We ran DFT (LDA) on rhombohedral Al3GaO6 (R3, No. 146) and found that its calculated widest band gap in the vicinity of the Fermi level is 4.771 eV and its calculated energy of the lowest unoccupied state relative to the highest occupied state is 4.771 eV. Experiment gives Al3GaO6 (alloy, R-3c) a band gap of 7.88 eV (film, XPS energy-loss onset).
We ran DFT (PBE) on a substitutional Bi impurity at the Ge site (site 1 of 3) in triclinic Ge3Si5 (P1, No. 1) (1 out of 12) and found that its calculated widest band gap in the vicinity of the Fermi level is 0.386 eV and its calculated energy of the lowest unoccupied state relative to the highest occupied state is 0.000 eV.